PBEsol gives Ga₃N₂P (Cmc2₁) a volume per atom of 14 Å^3/atom.
PET-OMAD-S (machine-learned potential) gives PtRh₂Sc₃ (P4/mmm) (under biaxial strain of -1% in the (001) plane) a volume per atom of 16 Å^3/atom.
Tersoff (force field) gives 87R-SiC (R3m) (under biaxial strain of +0.8% in the (0001) plane) a volume per atom of 11 Å^3/atom. As measured, unstrained SiC (R3m) has a volume of 10.35 Å³/atom (diffraction).
PBEsol gives W₂NiLa₂Sr₂O₁₂ (R3̄m) a volume per atom of 12 Å^3/atom.
PBEsol predicts that Cr₂Ti (Fd3̄m) ([111] axis strained uniaxially by +2.4%) has a volume per atom of 13 Å^3/atom. Experiment gives unstrained Cr2Ti (P63/mmc) a volume of 14.05 Å³/atom (diffraction).
PET-MAD-S 1.6 (machine-learned potential) gives BaSiH6 (Fm-3m) a volume per atom of 17 Å^3/atom.
PBEsol predicts that Mn2Ga2Si (P-3m1) (-3% biaxial strain in the (0001) plane) has a volume per atom of 13 Å^3/atom.
r2SCAN gives AuZnAg₈La₁₀ (I4/mmm) a volume per atom of 28 Å^3/atom.
PET-OMat-S (machine-learned potential) predicts that Al₅Pd₂Ba (Immm) has a volume per atom of 20 Å^3/atom.
PBEsol gives LuSe₂ (Pmmn) ([100] axis strained uniaxially by +3%) a volume per atom of 21 Å^3/atom.
HSE06 predicts that RuAl2 (I4/mmm) has a volume per atom of 14 Å^3/atom.
MS-B86bl gives BaYCu2Si2 (P-3m1) a volume per atom of 22 Å^3/atom.
r²SCAN+D3(BJ) gives C₂₈H₁₈P₆ (P1̄) a volume per atom of 12 Å^3/atom.
LDA gives GaBP₂ (P3m1) (under biaxial strain of -1.6% in the (112̄0) plane) a volume per atom of 15 Å^3/atom.
PET-OMat-S (machine-learned potential) predicts that Fe₄USi₄ (I4/m) (under biaxial strain of +2.4% in the (001) plane) (remark: not the ground state) has a volume per atom of 14 Å^3/atom.
r2SCAN predicts that Ga₃Au₃S₃Te₂Se (Cm) has a volume per atom of 25 Å^3/atom.